Computed values

Crystal & Space group & Case & Method & Remark & Result & observed \\
\hline
NaCuMnTe2 & P3m1, no. 156 & - & PBEsol+U+SOC & - & maximum spin magnetic moment on a single atom 4.511 Bohr magnetons; magnitude of the largest atomic orbital magnetic moment 0.005 Bohr magnetons & - \\
Ce2CuAgO2S2 & P-4m2, no. 115 & 1 + 1 superlattice & DFT (PBEsol) & - & maximum spin magnetic moment on a single atom 0.856 Bohr magnetons & - \\
CrHfCN & I-4m2 & 1 + 1 superlattice & HSEsol & - & maximum spin magnetic moment on a single atom 2.530 Bohr magnetons & - \\
NaCuMnTeSe & P3m1, no. 156 & 1 + 1 superlattice & DFT-LDA & - & maximum spin magnetic moment on a single atom 4.057 Bohr magnetons & - \\
Cu2AlFeS4 & I-4, no. 82 & - & HSE06 hybrid DFT & - & maximum spin magnetic moment on a single atom 3.814 Bohr magnetons & - \\
PrSCl & P4/nmm, no. 129 & - & WC & - & maximum spin magnetic moment on a single atom 2.031 Bohr magnetons & - \\
Eu4Bi2O & I4/mmm, no. 139 & - & DFT (PBEsol) & - & maximum spin magnetic moment on a single atom 6.638 Bohr magnetons & - \\
Rb2MnCl4 (dirubidium manganese tetrachloride) & I4/mmm, no. 139 & - & DD-r2SCANH & not the ground state & maximum spin magnetic moment on a single atom 4.648 Bohr magnetons & ordered moment 4.4 μB (tetragonal, for Mn, 4.2 K) \\
zircon-type gadolinium orthoarsenate & - & - & HSE06 hybrid DFT & - & maximum spin magnetic moment on a single atom 6.943 Bohr magnetons & - \\
NaCuMnSe2 & P3m1, no. 156 & - & BEEF-vdW & - & maximum spin magnetic moment on a single atom 4.250 Bohr magnetons & - \\
WMnO4 & Cmcm, no. 63 & - & r2SCAN0 & not the ground state & maximum spin magnetic moment on a single atom 4.610 Bohr magnetons & WMnO4 (wolframite, monoclinic P2/c): ordered moment 4.5 μB (for Mn, 9 K, neutron diffraction) \\
Eu4As2O & I4/mmm & - & HSE12s & - & maximum spin magnetic moment on a single atom 6.961 Bohr magnetons & - \\
Li2MnBr4 & Cmmm, no. 65 & - & r2SCAN meta-GGA & - & maximum spin magnetic moment on a single atom 4.612 Bohr magnetons; m_L (most magnetic element) 0.006 Bohr magnetons & - \\
MnCdSe2 & P-3m1, no. 164 & 3 + 3 superlattice & HSE06 hybrid DFT & not the ground state & maximum spin magnetic moment on a single atom 4.479 Bohr magnetons & - \\
MnPtSe2S2 & P2/m, no. 10 & 4 + 4 superlattice & r2SCAN+rVV10 & - & maximum spin magnetic moment on a single atom 3.324 Bohr magnetons & - \\
FeCl2 (iron(II) chloride) & - & freestanding sheet, two layers, parallel, Cl over a deeper Cl & HSEsol & doubtful: the run may have ended in a false, metastable or unconverged electronic or spin state & maximum spin magnetic moment on a single atom 3.658 Bohr magnetons & - \\
SrMgCoGa2 & P4/mmm & - & DFT (PBEsol) & doubtful & maximum spin magnetic moment on a single atom 0.132 Bohr magnetons & - \\
U2SOTe2 & P-4m2 & 1 + 1 superlattice & AM05+U & - & maximum spin magnetic moment on a single atom 2.071 Bohr magnetons & - \\
RbGdSeS & P2/m & - & HSE06 hybrid DFT & - & maximum spin magnetic moment on a single atom 7.021 Bohr magnetons & - \\
Gd2VAsO8 & Pmma & 2 + 2 superlattice & optB88-vdW+U+SOC & - & maximum spin magnetic moment on a single atom 6.795 Bohr magnetons; magnitude of the largest atomic orbital magnetic moment 0.009 Bohr magnetons & - \\
paramontroseite VO2 & Pnma & - & HISS & - & maximum spin magnetic moment on a single atom 0.870 Bohr magnetons & - \\
InCrFBrCl & Pmmm, no. 47 & 3 + 3 superlattice & HSE06 hybrid DFT & - & maximum spin magnetic moment on a single atom 3.706 Bohr magnetons & - \\
Li2MnCl4 & Cmmm, no. 65 & - & HSE06 hybrid DFT & - & maximum spin magnetic moment on a single atom 4.578 Bohr magnetons & - \\
hexagonal neodymia & - & - & DFT (PBEsol) & - & maximum spin magnetic moment on a single atom 2.827 Bohr magnetons & ordered moment 1.87 μB (for Nd, give or take 0.1, at 0.28 K, by neutron diffraction, on a polycrystal) \\
NpO2F2 (neptunyl(VI) fluoride) & - & freestanding sheet, two layers, parallel, O over F & rev-vdW-DF2 & - & maximum spin magnetic moment on a single atom 1.089 Bohr magnetons; bilayer E_bind per unit area 0.148 J m⁻² & - \\
CeAgGe & P63mc & - & DFT (PBEsol) & - & maximum spin magnetic moment on a single atom 0.799 Bohr magnetons & ordered moment 1.6 μB (for Ce, neutron powder diffraction) \\
CsTbS2 & R-3m, no. 166 & - & PBEsol+SOC & - & maximum spin magnetic moment on a single atom 5.710 Bohr magnetons; magnitude of the largest atomic orbital magnetic moment 1.281 Bohr magnetons & - \\
KDyO2 & R-3m, no. 166 & - & PBEsol+SOC & - & maximum spin magnetic moment on a single atom 4.729 Bohr magnetons; magnitude of the largest atomic orbital magnetic moment 2.508 Bohr magnetons & - \\
CrWMn2O8 & Amm2, no. 38 & 1 + 1 superlattice & mTASK & - & maximum spin magnetic moment on a single atom 4.521 Bohr magnetons & - \\
Mn2FeIr2CoAlGa & P-4m2, no. 115 & 2 + 2 superlattice & HSE06 hybrid DFT & - & maximum spin magnetic moment on a single atom 4.005 Bohr magnetons & - \\
BaSrCuO3 & Pmmm, no. 47 & 1 + 1 superlattice & DFT (PBEsol) & doubtful & maximum spin magnetic moment on a single atom 0.105 Bohr magnetons & - \\
Ag2AlFeS4 & I-4, no. 82 & - & MVS & - & maximum spin magnetic moment on a single atom 3.747 Bohr magnetons & - \\